Calculated properties

[HSE06@PBE] InAlO3 (P63/mmc), (10-10) surface, 11.3 Å film: electron affinity = 3.9 eV
[PBEsol] NbMoN₂ (No. 44), sulfur substitutional on nitrogen (SN) (next to 4 Mo and 2 Nb), 25% S doping: density of states within about 0.4 eV of the Fermi level = 0.315 states/eV per atom
[PBEsol] CoPtNi(110) (No. 107), 3.7 Å thick layer: net moment = 1.1 μB per atom
[LDA] In (Im-3m), (110) surface, 10.5 Å film (remark: doubtful: it includes the strain energy of another functional's geometry): surface energy = 0.5 J/m² [lab value: In (phase not stated): mean surface energy 0.674 J/m² (high temperature, printed temperature unit doubtful)]
[SevenNet-l3i5 (machine-learned potential)] Al4Ga8C3 (C2): shear modulus (Hill average) = 14.80 GPa, Young's modulus (Hill average) = 40.67 GPa, highest zone-centre vibration of the computed cell = 1672 cm⁻¹, energy of mixing from Ga4C and Al4C in the R-3m structure = -38.28 meV/atom
[PBEsol] ordered Si₀.₅Ge₀.₂₅Sn₀.₂₅(112̄0) (No. 156), slab thickness 6.1 Å, H-passivated: electron affinity = 3.1 eV
[PBEsol] RuTe2 (Pa-3): volume = 22 Å³ per atom [lab value: volume 21.75 Å³/atom (diffraction)]
[r2SCAN] VPt₃(111) (No. 221), 9.1 Å thick layer: net moment = 0.3 μB per atom
[PBE] NbSiC₂ (No. 160), nitrogen substitutional on carbon (NC) (next to 3 Nb and 1 Si), 1 out of 14: density of states within about 0.4 eV of the Fermi level = 0.419 states/eV per atom
[PBEsol+U] ilmenite-type MnNiO₃ (No. 148) (remark: not the ground state): largest spin moment on one atom = 3.153 μB [lab value: ordered moment 2.2 μB (for Mn, neutron diffraction)]
[BLYP] GeBiTe₂(112̄0) (No. 166), 6.2 Å thick layer: work function = 4.2 eV
[r2SCAN] HfSiC₂ (No. 160), neutral hafnium vacancy (VHf), supercell of 28 atoms: net spin moment of the cell = 2 μB, largest spin moment on one atom = 0.402 μB
[vdW-DF-cx] ordered GaSe₀.₇₅S₀.₂₅ (No. 156), zinc substitutional on gallium (ZnGa) (site 4 of 4), +2% (0001) epitaxial strain, dopant fraction 1/16 (remark: doubtful: it includes the strain energy of another functional's geometry): substitution energy = 0.7 eV
[LDA] LiRh₂As (No. 225): density of states within about 0.2 eV of the Fermi level = 0.582 states/eV per atom, mean Fermi velocity = 2.708 10⁵ m/s
[PET-OMAD-S+D3(BJ) (machine-learned potential)] KNaTa₂O₆ (No. 123), niobium substitutional on tantalum (NbTa), 1 out of 6: substitution energy = 0.8 eV
[r²SCAN+D3(BJ)] HfCd(110) (No. 129), 4.3 Å thick layer: work function = 3.8 eV
[PBEsol] TaW(100) (No. 12), 6.4 Å thick layer: work function = 4.1 eV
[vdW-DF2] ordered In₀.₅Ga₀.₅N(010) (No. 8), 6.7 Å thick layer (remark: doubtful: it includes the strain energy of another functional's geometry): surface energy = 1.4 J/m²
[PBE] Fe₂Co₃Al (No. 123): lowest optical phonon at the zone centre (negative if imaginary) = 145.0 cm⁻¹
[PET-MAD-S 1.6 (machine-learned potential)] ordered ZnS₀.₅Se₀.₅(010) (No. 26), 20.5 Å thick layer: surface energy = 0.4 J/m²
[B3LYP] Sn2Ge5Si (P3m1) (remark: doubtful): theoretical gap between filled and empty levels = 0.092 eV
[revPBE] Na₆AsPSe₈ (No. 81): energy of formation = -0.8 eV per atom
[PBEsol] ZrTi₃Te₄P₂, neutral titanium vacancy (VTi) (site 2 of 3) in a sheet, 20-atom supercell, elemental reference states: defect formation energy = 3.7 eV
[r2SCAN] GdPt₃(111) (No. 221), 4.7 Å thick layer: density of states within about 0.2 eV of the Fermi level = 1.011 states/eV per atom, spin polarisation near the Fermi level = 2.19 %, largest spin moment on one atom = 7.022 μB